A neutral H interstitial in MgZn7O8 (P3m1) (48-atom cell, from the pure elements) was studied in r2SCAN meta-GGA (remark: doubtful: it includes the strain energy of another functional's geometry), where its formation energy equals 1.62 eV.
A neutral native silicon interstitial (Si<sub>i</sub>) in Pt<sub>3</sub>Ni<sub>5</sub>Si<sub>8</sub> (Pm) (32-atom host supercell, chemical potentials taken from the elemental phases) was studied in DFT (PBE), where its formation energy equals 2.29 eV.
Within PBEsol+D3, a sheet of Al3GaTe2SeS (remark: doubtful: it includes the strain energy of another functional's geometry) is found to have an energy of mixing from Ga4Te2SeS and Al4Te2SeS as such sheets of -6.563 meV/atom.
Within PBE+D3(BJ), a neutral vacant selenium site (VSe) (site 2 of 4) in W<sub>3</sub>MoS<sub>4</sub>Se<sub>4</sub> (P3m1) (cell size N<sub>atoms</sub> = 36) is found to have a mean outward shift of the defect site's first shell of neighbours of -0.061 Å and a largest shift of a host atom of 0.069 Å.
Within r2SCAN+rVV10, the (100) surface plane of CoNiB<sub>2</sub> (Pmn2<sub>1</sub>) (8.9-Å-thick slab) is found to have a density of states at the Fermi level of 0.533 states/eV per atom.
HfZr<sub>3</sub>Se<sub>7</sub>S (C2) was studied in GFN1-xTB (tight binding), where its hole mass (harmonic mean over directions) equals 0.538 m_e, its shear modulus (Hill average) equals 21.71 GPa, its Young's modulus (Hill average) equals 55.14 GPa, its highest zone-centre vibration of the computed cell equals 313.8 cm⁻¹, its energy of mixing from HfZr3S8 and HfZr3Se8 in the C222 structure equals -8.661 meV/atom and its Poisson's ratio (Hill average) equals 0.270.
Within optB88-vdW, the (10-10) surface plane of Hf<sub>2</sub>ZrC<sub>3</sub> (P-3m1) (8.6-Å-thick slab) is found to have a density of states within about 0.2 eV of the Fermi level of 0.653 states/eV per atom.
zincblende HgTe was studied in r2SCAN meta-GGA, where its shear modulus (Hill average) equals 13.53 GPa, its Young's modulus (Hill average) equals 36.50 GPa, its elastic constant C11 equals 50.13 GPa, its elastic constant C12 equals 35.04 GPa, its elastic constant C44 equals 20.01 GPa and its Poisson's ratio (Hill average) equals 0.348. In experiments on it, the shear modulus is 14.7 GPa, the Young's modulus is 39.4 GPa (290 K, Hill average from single-crystal stiffnesses), the C11 is 53.86 GPa (single crystal, 290 K, ultrasonic), the C12 is 36.6 GPa (zinc blende, 300 K), the C44 is 20.4 GPa (single crystal, 290 K) and the Poisson's ratio is 0.35 (290 K, Hill average from single-crystal stiffnesses).
A 2D form of VSnS<sub>4</sub> (C2/m) (2-layer) was studied in PW91, where its work function equals 6.00 eV.
Within SCAN, the (010) surface plane of MoWSi<sub>4</sub> (Cmmm) (11.7-Å-thick slab) is found to have a work function of 4.59 eV.
Within DFT-LDA, a phosphorus-for-sulfur substitution (P<sub>S</sub>) (next to 3 Mo) in MoVS<sub>4</sub> (P-6m2) (sublattice concentration 1/16) is found to have a density of states within about 0.4 eV of the Fermi level of 0.460 states/eV per atom, a spin polarisation near the Fermi level of -11.63 %, a net spin moment of the cell of 2.119 μB and a largest spin moment on one atom of 0.614 μB.
Within DFT (PBE), the (111) surface plane of L12 HfAl<sub>3</sub> (Pm-3m) (11.7-Å-thick slab) is found to have a density of states within about 0.2 eV of the Fermi level of 0.311 states/eV per atom.
Within GLLB-SC, α-MgCl<sub>2</sub> (R-3m) is found to have a theoretical band gap of 9.47 eV. Experiment gives it a band gap of 7.5 eV (estimated from Cl K X-ray emission and absorption spectra).
The (0001) surface plane of hexagonal close-packed Na (15.5-Å-thick slab) was studied in DFT (PBEsol), where its distance between the film's outermost nuclei equals 12.22 Å.
Cd<sub>2</sub>Zn<sub>3</sub>O<sub>5</sub> (I-4m2) was studied in DFT (PBEsol), where its lattice constant a equals 3.333 Å and its lattice constant c equals 24.05 Å.
Within HSE06 hybrid DFT, the (001) surface plane of CsI (Fm-3m) (3.8-Å-thick slab) is found to have a theoretical smallest direct gap of 4.734 eV. Experiment gives CsI (B2 (CsCl type), Pm-3m) a band gap of 6.4 eV (at zero pressure).
A 2D form of ε-InSe (2-layer) was studied in PBE+D3(BJ), where its mean distance to the nearest neighbour equals 2.656 Å, its height between the outermost atoms equals 13.70 Å and its mean spacing of the layers equals 8.325 Å.
A 2D form of BiSb<sub>3</sub>Se<sub>6</sub> was studied in DFT-LDA, where its ionization energy equals 5.88 eV.
A (001)-oriented slab of KF (t ≈ 14 Å, outermost K atoms replaced with Ag) was studied in r2SCAN meta-GGA, where its theoretical smallest direct gap equals 3.029 eV.
Within DFT (PBE), the (100) surface plane of BaFe<sub>2</sub>PAs (I4mm) (3.9-Å-thick slab) (remark: doubtful) is found to have an ionization energy of 4.24 eV.
Within DFT (PBE), the (11-20) surface plane of Al<sub>2</sub>CS (P3m1) (6.9-Å-thick slab) is found to have a surface energy of 1.08 J/m2.
A sheet of 1T-SnSe2 (P-3m1) (2 layers) was studied in DFT-LDA, where its electron affinity equals 5.51 eV. When SnSe2 (P-3m1) is measured, the electron affinity is 5.18 eV (n-type).
CaMg<sub>2</sub>Ni<sub>3</sub>H<sub>9</sub> (P-3m1) was studied in MACE-MPA-0 (machine-learned potential), where its formation energy equals -0.32 eV/atom.
The (110) surface plane of NaCl (8.0-Å-thick slab) was studied in PBE+D3 (remark: doubtful: it includes the strain energy of another functional's geometry), where its surface energy equals 0.48 J/m2. In experiments on NaCl (Fm-3m), the surface energy is 0.3 J/m² (experimental).
Within DFT (PBE), the (11-20) surface plane of NiTeSe (P3m1) (7.4-Å-thick slab) is found to have a density of states within about 0.2 eV of the Fermi level of 0.641 states/eV per atom.
Within PBE+D3(BJ), a 2D form of Nb<sub>2</sub>SeS<sub>3</sub>Br<sub>4</sub> (Cm) (1 monolayer) is found to have an ionization energy of 5.54 eV.
In<sub>2</sub>AlGaO<sub>6</sub> (Cm) was studied in DFT (PBE), where its density equals 5.731 g/cm³, its mean distance to the nearest neighbour equals 1.942 Å, its lattice constant a equals 12.72 Å, its lattice constant b equals 3.223 Å, its lattice constant c equals 6.077 Å and its β of the conventional cell equals 100.9 °.
The (11-20) surface plane of NbBSi<sub>2</sub> (R3m) (7.8-Å-thick slab) was studied in DFT (PBEsol), where its theoretical band gap equals 0.00 eV.
Within DFT-LDA, a gold-for-platinum substitution (AuPt) in PtTe (R-3m) (sublattice concentration 1/14) is found to have a density of states within about 0.4 eV of the Fermi level of 0.454 states/eV per atom.
Hg<sub>3</sub>Zn<sub>3</sub>Se<sub>3</sub>TeS<sub>2</sub> (P31m) was studied in r2SCAN+D3(BJ), where its volume equals 25.2 Å³/atom.
Within PET-OMat-S (machine-learned potential), CoAg2Sn2 (P-6m2) is found to have a shear modulus (Hill average) of 38.79 GPa, a Young's modulus (Hill average) of 101.9 GPa, an elastic constant C11 of 143.7 GPa, an elastic constant C12 of 72.29 GPa, an elastic constant C13 of 57.54 GPa and an elastic constant C33 of 158.2 GPa.
Neutral selenium on the tantalum site (SeTa) (6-fold site) in Ta<sub>2</sub>NbSe<sub>2</sub>Te<sub>4</sub> (Cm) (cell size N<sub>atoms</sub> = 27) was studied in optB88-vdW, where its density of states within about 0.4 eV of the Fermi level equals 0.417 states/eV per atom.